Formula; Space group; Theory; Remark; ΔHf [eV atom⁻¹]; experimental value
intermetallic TiTaCr4; F-43m; RPA@r2SCAN; -; -0.1; -
Zr3S3Se2Te; P3m1; HSE06+D3(BJ); doubtful: it includes the strain energy of another functional's geometry; -1.4; -
WPt2Se4Te2; Cm; BEEF-vdW; doubtful: it includes the strain energy of another functional's geometry; -0.2; -
intermetallic Nb4AlSn; I422; LDA; -; -0.1; -
intermetallic HfMnRhIr; P-42m; SCAN+rVV10; doubtful: it includes the strain energy of another functional's geometry; -0.8; -
ZrMoS2Te2; P-6m2; rev-vdW-DF2; -; -0.7; -
intermetallic TiMnPt2; P4/mmm; MS2; doubtful: it includes the strain energy of another functional's geometry; -0.8; -
uranium nickel antimonide (UNiSb2); P4/nmm; BEEF-vdW; not the ground state; -0.4; -
platinum nickel silicide (PtNi2Si); I-4m2; MACE-MPA-0 (machine-learned potential); -; -0.4; -
potassium indium gallium antimonide (K2InGaSb2); Cm; r2SCAN; -; -0.5; -
Cu2ZnPbSe4; I-42m; PBEsol; -; -0.3; -
Ac2HfN2Te2; I4/mmm; r2SCAN; -; -1.8; -
intermetallic Ni2Mn; P-3m1; r2SCAN; "not the ground state; doubtful"; 0.0; -
vanadium hafnium niobium oxide (VHf2NbO8); Cmm2; PBEsol; -; -3.1; -
BeMg2Zn2SeTe4; Cm; PET-OMat-S+D3(BJ) (machine-learned potential); -; -0.6; -
intermetallic AlGa2; I4/mmm; PBEsol; -; 0.0; -
Ru4CuAl3; P4/mmm; mBEEF; -; -0.5; -
K2TeF2Cl4; I4/mmm; SevenNet-l3i5 (machine-learned potential); -; -1.7; -
ScSeTe; P-1; r2SCAN; -; -1.3; -
Ga8As7Sb; R3; PBEsol; -; -0.2; -
Cs2LiAlH6; Fm-3m; LAK; -; -0.3; -
magnesium zinc cadmium sulfide (Mg4Zn3CdS8); C2; HSE06; -; -1.2; -
intermetallic Au2Ag2In; C2/c; PBEsol; -; -0.1; -
intermetallic BaZnGa2In; I-4m2; PET-MAD-S 1.6 (machine-learned potential); -; -0.5; -
HfZrSiO6; I4mm; MACE-MPA-0 (machine-learned potential); -; -2.8; -
V2S3Se; P3m1; vdW-DF2; -; -0.9; -
CeZnIn; P63/mmc; r2SCAN; doubtful: it includes the strain energy of another functional's geometry; -0.4; -
LaPdSb2; P4/nmm; PBEsol+D3(BJ); -; -0.9; -
Cd5ZnS2Te4; Cm; SCAN; doubtful: it includes the strain energy of another functional's geometry; -0.6; -
Sc2Zr6SO; Fm-3m; SevenNet-0 (machine-learned potential); -; -0.8; -
platinum silicide (Pt2Si); P6_3/mmc; AM05; -; -0.5; Pt2Si (I4/mmm): formation enthalpy = -190 kJ/mol (298.15 K, calorimetry)
ZrSn3S7Se; R3m; HSE06; doubtful: it includes the strain energy of another functional's geometry; -0.7; -